Calculated properties

AM05 gives hexagonal dipalladium silicide a formation energy of -0.8 eV/atom. Experimentally, it has a formation enthalpy of -240 kJ/mol (298 K).
revPBE predicts that enargite-type copper(I) tetrathiophosphate has a formation energy of -0.2 eV/atom.
BEEF-vdW gives chalcopyrite copper gallium selenide a formation energy of -0.5 eV/atom. Experimentally, it has a formation enthalpy of -316.6 kJ/mol, or -0.8203 eV/atom.
r²SCAN+D3 gives Li2CdGeS4 (space group Pmn21) a formation energy of -1.0 eV/atom.
BLYP predicts that tetragonal thallium monosulfide (space group I4/mcm) has a formation energy of -0.2 eV/atom. In experiments on TlS (I4/mcm), the formation enthalpy is -52.72 kJ/mol (298 K).
DFT (LDA) predicts that CsCl-type GdRh has a formation energy of -0.8 eV/atom. Measurements on it find a formation enthalpy of -140 kJ/mol (give or take 0.022, by direct synthesis calorimetry).
RPBE gives stibnite (antimony(III) sulfide) (remark: it relaxed far from the starting structure) a formation energy of -0.2 eV/atom. Experimentally, it has a formation enthalpy of -35.7 kcal/mol (291 K).
revPBE gives dithallium telluride (space group C2/c) (remark: it relaxed far from the starting structure) a formation energy of -0.3 eV/atom. In experiments on it, the formation enthalpy is -19.2 kcal/mol (298 K).
HSEsol gives wurtzite zinc(II) sulfide (space group P63mc) a formation energy of -1.0 eV/atom. Experiment gives ZnS (phase not stated) a formation enthalpy of -205.6 kJ/mol (298 K).
r²SCAN, corrected for spin-orbit coupling predicts that AuTeI (space group P21/c) has a formation energy of -0.2 eV/atom.
MS2 predicts that SnNb2O6 (space group C2/c) has a formation energy of -2.4 eV/atom.
DFT-r2SCAN gives TlSe-type thallium indium selenide a formation energy of -0.7 eV/atom.
vdW-DF2 predicts that CsTbCdSe3 (space group Cmcm) has a formation energy of -1.4 eV/atom.
r²SCAN0 predicts that calcium aluminum silicon nitride (space group Cc) has a formation energy of -1.6 eV/atom.
r²SCAN0 gives beta-brass (CuZn) a formation energy of -0.1 eV/atom. When it is measured, the formation enthalpy is -23.9 kJ/mol.
AM05 predicts that Bi4GeTe7 (space group P-3m1) has a formation energy of -0.2 eV/atom. As measured, it has a formation enthalpy of -231.7 kJ/mol (298 K, EMF).
optB88-vdW gives thallium selenide iodide (space group P4/mnc) a formation energy of -0.6 eV/atom. In the lab, it shows a formation enthalpy of -609.7 kJ/mol (298 K, EMF).
PBE+D3 gives dimagnesium silicide (space group Fm-3m) a formation energy of -0.2 eV/atom. When it is measured, the formation enthalpy is -63.59 kJ/mol (cubic).
PBE0 predicts that Pb4V2O4(Se2O5)(SeO3)4 (space group Fdd2) has a formation energy of -1.3 eV/atom.
MS2 gives downeyite (selenium(IV) oxide) a formation energy of -0.7 eV/atom. In experiments on SeO2 (P42/mbc), the formation enthalpy is -230 kJ/mol, or -0.795 eV/atom (298 K).
vdW-DF-cx gives K2Mn(SO4)2·2H2O (space group P-1) a formation energy of -1.5 eV/atom. Measurements on K2Mn(SO4)2(H2O)2 (phase not stated) find a formation enthalpy of -743.7 kcal/mol (298 K).
rVV10 gives ilmenite-type magnesium metasilicate a formation energy of -2.8 eV/atom. As measured, MgSiO3 (R-3) has a formation enthalpy of -1490 kJ/mol (ilmenite, 298 K).
r²SCAN+D4 predicts that β-thorium disilicide has a formation energy of -0.7 eV/atom. Measurements on ThSi2 (P6/mmm) find a formation enthalpy of -174.1 kJ/mol (hexagonal, 298 K).
HSE06+D3 gives PdSn2 (space group I41/acd) a formation energy of -0.5 eV/atom. When it is measured, the formation enthalpy is -150 kJ/mol (at 300 K, by direct drop calorimetry).
HSEsol gives Pb2MnO4 (space group P-421c) a formation energy of -1.4 eV/atom.
DFT-r2SCAN gives molybdenum hemicarbide (space group Pbcn) a formation energy of -0.1 eV/atom. When Mo2C (Pbcn) is measured, the formation enthalpy is -52.3 kJ/mol (orthorhombic, 298 K).
DFT-PBEsol predicts that Cu3N (space group Pm-3m) has a formation energy of 0.3 eV/atom. Experimentally, Cu3N (Pm-3m) has a formation enthalpy of 18 kcal/mol (298 K).
r²SCAN-L gives chiolite Na5Al3F14 a formation energy of -3.4 eV/atom. In the lab, Na5Al3F14 (P4/mnc) shows a formation enthalpy of -7581.4 kJ/mol, or -3.5716 eV/atom (chiolite, single crystal, 298.15 K, solid-electrolyte emf).
rev-vdW-DF2 gives Ni2NbAl (space group Fm-3m) a formation energy of -0.5 eV/atom.
DFT-PBE gives hexagonal niobium diboride a formation energy of -0.7 eV/atom. Measurements on it find a formation enthalpy of -246.9 kJ/mol (hexagonal).
revPBE+D3 predicts that Cu2NiSn (space group Fm-3m) has a formation energy of 0.0 eV/atom. Experimentally, Cu2NiSn (alloy, Fm-3m) has a formation enthalpy of -56.39 kJ/mol (298 K, tin solution drop calorimetry).
optB88-vdW gives xenotime holmium orthophosphate a formation energy of -3.2 eV/atom. As measured, HoPO4 (I41/amd) has a formation enthalpy of -1972 kJ/mol (powder, 298.15 K, oxide-melt solution calorimetry).